crystal	space group	case	functional	phonon-limited resistivity at 300 K [μΩ cm]	experiment
β-Sn	I41/amd, No. 141	+1.6% biaxial strain in the (001) plane	DFT-PBEsol	10.0	unstrained Sn (I41/amd): resistivity 11.5 μΩ cm (293 K, bulk)
Ti2AlN	P63/mmc, No. 194	at 15 GPa	DFT-PBEsol	13.9	Ti2AlN (P63/mmc) at ambient pressure: resistivity 39 μΩ cm (295 K)
LuNi2 Laves phase	Fd-3m	-	DFT-PBEsol	23.5	-
B2 MgY	Pm-3m, No. 221	-	DFT-r2SCAN	31.5	-